| formula | space group | system | functional | remark | result | measured |
|---|---|---|---|---|---|---|
| CoNiCuAl3 | P3m1 | - | DFT (PBEsol) | - | ρ0 × λ (∥ c) 13.43 10⁻¹⁶ Ω m² | - |
| cubic Laves phase ZrW2 | - | biaxial ε∥ = +1.5%, (001) plane | r2SCAN meta-GGA | - | density of electronic states g(E) within roughly 0.2 eV on either side of the Fermi level 0.427 states/eV per atom; strain energy per atom 7.836 meV atom⁻¹; direction-averaged in-plane stress σip (positive for tension) 4.517 GPa | - |
| monoclinic LuTa3O9 | P2_1/m | -2.25% (100) biaxial strain, out-of-plane dimension fixed | HSE06@PBE | - | calculated VBM–CBM gap 5.51 eV | - |
| GeIn2Te4 | R3m | - | r²SCAN+rVV10 | - | volume per atom 29.9 Å3/atom | - |
| cubic Ag2CoAl | Fm-3m | - | WC | - | net magnetization 0.33 μ_B/atom | - |
| Th2N2BrCl | P21/m | +3% biaxial strain in the (001) plane | DFT (PBEsol) | - | strain energy per atom 14.97 meV atom⁻¹; direction-averaged in-plane stress σip (positive for tension) 3.798 GPa | - |
| GaN | - | freestanding sheet | PBE0@PBE | - | IP 6.59 eV | - |
| PdCoO2 delafossite | - | -4.5% [1-100] uniaxial strain | CHGNet 0.3.0 (machine-learned potential) | - | strain energy per atom 6.710 meV atom⁻¹; uniaxial stress (tension positive) -4.598 GPa | - |
| monoclinic TiPt2NiSi4 | Pm | biaxial ε∥ = +2%, (010) plane | DFT (PBEsol) | - | longest Ni–X distance (X = first-shell neighbor) 2.476 Å; ε⊥ (normal to the (010) plane) -2.939 % | - |
| tetragonal Ca2MgPbGe2 | P-4m2 | ordered P-4m2 structure with 33% unlike-atom pairs | r²SCAN+SOC | - | calculated VBM–CBM gap 0.00 eV | - |
| rhombohedral GeSi3 | R3m | biaxial ε∥ = -1%, (0001) plane | DFT (PBE) | without LO-TO splitting | highest-frequency Γ mode without LO–TO splitting 492 1/cm | Si0.75Ge0.25 (diamond-type random alloy, Fd-3m): highest zone-centre phonon = 502 cm⁻¹ (film, 300 K, Raman scattering) |
| PdTa2S4Se2 | - | freestanding sheet, both in-plane lattice constants changed by +1% | DFT (PBE) | - | density of electronic states g(E) within roughly 0.2 eV on either side of the Fermi level 0.135 states/eV per atom; strain energy per atom 2.055 meV atom⁻¹; average in-plane stress σ2D (+ tensile, − compressive) 1.107 N/m | - |